Computed values

At the PBE level, Ti2ZrHfO8 [C2/m, #12] (-1% biaxial strain in the (100) plane) (remark: doubtful) shows a conduction-band effective mass of 0.92 mₑ.
According to PBEsol, a free-standing 2D crystal of SnTaSe4 (-3% uniaxial strain along a shortest lattice vector) has a work function Φ of 5.25 eV.
At the PBE+D3+SOC level, cubic lanthanum oxide fluoride [F-43m, #216] shows a calculated VBM–CBM gap of 4.87 eV.
According to PBEsol, Rh5B4 [P6_3/mmc, #194] (-1.5% uniaxial strain along [11-20]) (remark: doubtful) has a density of states within about 0.4 eV of the Fermi energy of 0.326 states/eV per atom.
At the PBE level, FePt3 [Pm-3m, #221] (on the lattice of Ni3Fe) shows a net magnetization of 0.80 μ_B/atom. In experiments on unstrained FePt3 (disordered, Fm-3m), the saturation moment per atom is 1 μB (disordered by plastic deformation, 24.9 at.% Fe).
According to PBEsol+D4, KNa2LiO2 [I4mm] has a mean atomic volume of 16.1 A^3/atom.
According to PBE, GaPb [I-4m2, #119] has a mean atomic volume of 26.4 A^3/atom.
At the AM05 level, CsCl-type LiAg [Pm-3m] shows an elastic stiffness c44 of 35.33 GPa and a Voigt-Reuss-Hill Poisson ratio ν_VRH of 0.371.
According to PBEsol, CuGaO2 [R3m] (+1.5% uniaxial strain along [11-20]) has a density of states within about 0.2 eV of the Fermi energy of 0.348 states/eV per atom, a total energy per atom referenced to zero strain of 0.576 meV/atom and an applied uniaxial stress (σ > 0 for tension) of 1.153 GPa.
At the vdW-DF2 level, TiPbI6 [R3, #146] shows a bulk modulus K of 17 GPa.
At the PBE level, MoW4CAs4 [P3m1, #156] (-0.75% biaxial strain in the (11-20) plane) shows a mean atomic volume of 15.0 A^3/atom.
According to PBEsol, MgTi [Pm-3m, #221] has an elastic stiffness c44 of 78.71 GPa and a Voigt-Reuss-Hill Poisson ratio ν_VRH of 0.303.
According to PBE, wurtzite copper monoiodide (+1.6% uniaxial strain along [0001]) has a mean transverse normal strain of -0.407 %.
At the PBE+D3(BJ) level, Ga3In9Se6TeS5 [P31m, #157] shows a mh* (harmonic average over directions) of 0.208 mₑ.
According to PET-MAD-S 1.6 (machine-learned potential), Zn2SeTe [P3m1] has a Voigt–Reuss–Hill shear modulus of 25.81 GPa, a VRH Young's modulus of 66.55 GPa, an elastic stiffness c11 of 87.97 GPa, an elastic stiffness c12 of 36.46 GPa, an elastic stiffness c13 of 29.62 GPa and an elastic stiffness c33 of 106.7 GPa.
At the HSE06@PBE level, BaSrF2Cl2 [Imma] shows a calculated direct band gap of 7.103 eV.
At the PBEsol level, NiFe [P4/mmm] shows a net magnetization of 1.46 μ_B/atom. Measurements on NiFe (alloy, Fm-3m) find a saturation moment per atom of 1.64 μB (magnetic induction).
According to LDA, praseodymium oxide chloride (PrOCl) [P4/nmm, #129] (-3% biaxial strain in the (001) plane) has an a of 3.799 Å, a length of lattice vector c of 6.921 Å, a crystallographic density Dx of 6.395 g/cm^3, a mean nearest-neighbour (NN) spacing of 2.510 Å, a minimum distance from O to its nearest neighbors of 2.270 Å and a maximum distance from O to its first-shell neighbors of 2.270 Å. In the lab, unstrained PrOCl (PbFCl type, P4/nmm) shows a = 4.051, c = 6.81 Å.
According to r²SCAN, Al7Cu4CoIr4 [Cmm2, #35] has a net magnetization of 0.19 μ_B/atom.
At the MACE-MPA-0 (machine-learned potential) level, Al4HfBa [F-43m, #216] (-1% biaxial strain in the (111) plane) shows a total energy per atom referenced to zero strain of 1.755 meV/atom and an average in-plane stress (tensile positive) of -1.363 GPa.
According to PBEsol, AuCsTe [Pmma, #51] (-3.6% biaxial strain in the (001) plane) (remark: doubtful) has a static relative permittivity of 10.5.
At the PBE level, Al2LuLaO6 [R32, #155] (-2.4% biaxial strain in the (0001) plane) shows a conduction-band effective mass of 1.42 mₑ.
At the PBE level, VCaSrO4 [I4mm, #107] shows a net magnetization of 0.12 μ_B/atom.
According to HSE06@PBE, MgKAs [P4/nmm, #129] (-1.5% biaxial strain in the (100) plane) has a calculated VBM–CBM gap of 1.86 eV.